Calculated properties

1. CuAsN₂ (P1, #1): rev-vdW-DF2 calculated bandgap 0.00 eV
2. 24R-SiC: WC calculated bandgap 1.63 eV; vs experimental value: band gap 2.73 eV (24R, 8 K, exciton energy gap)
3. tetragonal GeO₂: GW (G0W0@PBE) calculated bandgap 3.26 eV; vs experimental value: optical gap 5.35 eV (rutile, direct-allowed transition)
4. Na2InBiI6 (R3), +0.5% biaxial strain in the (0001) plane: DFT-LDA calculated bandgap 1.69 eV
5. La₄Zn₄Mg₃In (Pm, #6), at the lattice parameters of La₄Zn₄Al₃In: HISS calculated bandgap 0.00 eV
6. YHf2Al4 (I4/mmm): r2SCAN meta-GGA calculated bandgap 0.00 eV
7. Sc₆WO₁₂ (R3̄, #148), under 4.5 GPa pressure: HSE06 hybrid DFT calculated bandgap 4.21 eV
8. Sr2Ca2MgCdP4 (Cm), +1% uniaxial strain along [100]: PBEsol+D3 calculated bandgap 1.09 eV
9. Mn₄NbGa₃ (I4/mmm, #139): r2SCAN meta-GGA calculated bandgap 0.00 eV
10. Pb₃STeSe (C2/m, #12), biaxially strained by +1.2% in the (100) plane: HSE06 hybrid DFT calculated bandgap 0.80 eV
11. Pb₂KCuS₂F₂ (P4̄m2, #115): HSE12 calculated bandgap 2.66 eV
12. CsK₂InBr₄ (I4/mmm, #139), under 1 GPa pressure: DD-RSH-CAM calculated bandgap 4.26 eV
13. Y2BiO2 (I4/mmm), +1.2% uniaxial strain along [100]: HSE06 hybrid DFT calculated bandgap 0.00 eV; vs experimental value: unstrained Y2BiO2 (I4/mmm): band gap 0 eV (a metal, no gap)
14. Ga₂TaSbO₈ (Cmmm, #65): r2SCAN0 calculated bandgap 4.58 eV
15. SnGeS₃ (P3̄1m, #162): r2SCAN+rVV10 calculated bandgap 0.00 eV; vs experimental value: SnGeS3 (P21/c): band gap 2.23 eV
16. ordered MgS₀.₂₅Se₀.₅Te₀.₂₅ (Aem2, #39): r2SCAN meta-GGA calculated bandgap 2.41 eV
17. enstatite (MgSiO₃), +3% shear deformation between [010] and [001]: PBEsol+D3(BJ) calculated bandgap 4.70 eV; vs experimental value: unstrained MgSiO3 (enstatite, Pbca): band gap 8.8 eV (300 K, normal-incidence specular reflectance)
18. I₂Br (C2, #5), under uniaxial strain of +1% in the [100] direction: DFT-LDA calculated bandgap 0.98 eV
19. TlFeSe₂ (C2/m, #12), -3% [010] uniaxial strain, lateral dimensions fixed: HSE06 hybrid DFT (remark: not the ground state; doubtful: it relaxed to a cell whose proportions differ from the given one's by over 8%) calculated bandgap 0.00 eV; vs experimental value: unstrained TlFeSe2 (C2/m): band gap 0.68 eV (electrical conductivity vs temperature)
20. C₆HBr₂N₃O₆ (C2, #5): rVV10 calculated bandgap 2.23 eV
21. CsRbK2Pt2Te4 (C2), +1% biaxial strain in the (010) plane, other dimensions held: HLE17 calculated bandgap 1.18 eV
22. LaIrGaSi (Cmcm, #63): HSE06 hybrid DFT calculated bandgap 0.00 eV
23. CoRu2Ni2 (I4mm): GGA-PBEsol calculated bandgap 0.00 eV
24. MnCdGe₂As₄ (I4̄, #82): HSE06 hybrid DFT calculated bandgap 0.55 eV